ordered Mg0.6Zn0.4O [C2/m, monoclinic] | MS0 | volume 10 Å³ per atom
Na2MoOF5 [I4mm, tetragonal] | WC | formation energy from the elements -2.5 eV per atom
CsAsO3 [Pmmn, orthorhombic] | GGA-PBEsol | static relative permittivity 11
Te3SeO12 [P2, monoclinic] | GGA-PBEsol (remark: doubtful) | static relative permittivity 11
gallium orthoarsenate [I-4, tetragonal], using the AlAsO4 cell parameters | DD-r²SCANH | computed min. direct gap 8.290 eV
LuSc3S4F4 [I4mm] | r²SCAN (remark: doubtful) | static relative permittivity 21
α-cristobalite silicon dioxide, +1% biaxial strain parallel to (110) | r²SCAN | elastic strain energy 0.386 meV atom⁻¹ | average in-plane normal stress (+ tensile, − compressive) 0.424 GPa
rutile hafnia | GGA-PBEsol | Hill-averaged shear modulus GH 105.9 GPa | VRH Young's modulus 275.2 GPa | C11 283.3 GPa | C12 202.3 GPa | C13 157.3 GPa | C33 491.3 GPa [experiment: HfO2 (P21/c): shear modulus = 109.2 GPa (powder, sonic resonance at room temperature); HfO2 (monoclinic, P21/c): Young's modulus = 240 GPa (298 K)]
Ge2SSe2Te [P3m1, trigonal] | rVV10 (remark: without LO-TO splitting) | top zone-centre optical mode 319 cm-1
Rb2HgZnF6 [Fm-3m] | r²SCAN | electron effective mass 0.46 m_e
HfNbWC2 [R3m, rhombohedral] | SevenNet-0 (machine-learned potential) | volume 13 Å³ per atom
Mg6In2N [Fm-3m, cubic] | GGA-PBEsol | computed E_gap 0.0 eV
ZrIrCoAl [F-43m, cubic], +1.2% biaxial strain parallel to (001) | PBEsol+SOC | N(E) within ~0.2 eV of EF 0.376 states/eV per atom | maximum spin magnetic moment on a single atom 0.964 μ_B | maximum absolute local orbital moment 0.019 μ_B
strontium pyroniobate [C2/m, monoclinic], using the Ca2Nb2O7 cell parameters | optB86b-vdW | computed min. direct gap 4.232 eV [experiment: unstrained Sr2Nb2O7 ((110) layered perovskite, Cmc21): band gap = 4.1 eV]
Ti3ZnC2 MAX phase | LAK | computed E_gap 0.0 eV
Cd6Se5Te [P3m1, trigonal] | HSE | computed min. direct gap 0.901 eV
Ba2Ca2As2O [I4/mmm, tetragonal] | MACE-MPA-0 (machine-learned potential) | volume 28 Å³ per atom
Nb2CSeTe [Cm, monoclinic] | rev-vdW-DF2 | N(E) within ~0.4 eV of EF 0.275 states/eV per atom
Ba2AgCuAl6 [R-3m] | PET-OMat-S (machine-learned potential) | C44 23.67 GPa | isotropic Poisson ratio (VRH) 0.372 | speed of sound (longitudinal, polycrystalline) 4.075 km/s | polycrystalline transverse sound velocity 1.837 km/s | θD from elastic constants 214.2 K
In2Al3N2Sb3 [R3m, rhombohedral] | r²SCAN | N(E) within ~0.2 eV of EF 0.199 states/eV per atom
Rb2MgCdAs2 [P-4m2, tetragonal] | mBJ | harmonic mean of the directional hole effective masses 0.635 m_e
LaSeO [I4/mmm, tetragonal] | r²SCAN (remark: without LO-TO splitting) | top zone-centre optical mode 429 cm-1
SrAl2SnO6 [R3, rhombohedral] | SevenNet-l3i5 (machine-learned potential) | C44 65.30 GPa | highest zone-center phonon frequency of the computed cell 723.2 cm-1 | isotropic Poisson ratio (VRH) 0.259 | speed of sound (longitudinal, polycrystalline) 6.821 km/s | polycrystalline transverse sound velocity 3.889 km/s | θD from elastic constants 578.1 K
Ni3Zn3Ga [R-3m, rhombohedral] | r²SCAN+rVV10 (remark: doubtful) | N(E) within ~0.2 eV of EF 0.326 states/eV per atom
Zr2Nb2Zn [I4/mmm, tetragonal] | PET-OMAD-S (machine-learned potential) | C44 29.63 GPa | isotropic Poisson ratio (VRH) 0.381 | speed of sound (longitudinal, polycrystalline) 4.396 km/s | polycrystalline transverse sound velocity 1.928 km/s | θD from elastic constants 244.5 K
LuNiCuZn [R3m, rhombohedral] | r²SCAN+rVV10 | volume 16 Å³ per atom
orthorhombic chromium monoboride, +2.25% [001]/[010] shear strain | GGA-PBEsol | N(E) within ~0.2 eV of EF 0.665 states/eV per atom | mean carrier speed at the Fermi energy 3.415 10⁵ m/s | elastic strain energy 3.055 meV atom⁻¹ | shear stress τ 5.364 GPa
In3GaAs3Sb [R3m] | HSE | electron effective mass 0.02 m_e
Heusler MnPd2Ge | optB86b-vdW | formation energy from the elements -0.3 eV per atom
TiMo4 [R-3m, rhombohedral] | PET-OMat-S (machine-learned potential) | formation energy from the elements -0.1 eV per atom
InSbS3 [C2/m, monoclinic], -1% biaxial strain parallel to (100) | HSE06+D3(BJ) | computed min. direct gap 1.996 eV | elastic strain energy 1.766 meV atom⁻¹ | average in-plane normal stress (+ tensile, − compressive) -1.242 GPa
AlYGaSn [Pmmm, orthorhombic] | GGA-PBEsol (remark: doubtful) | N(E) within ~0.2 eV of EF 0.315 states/eV per atom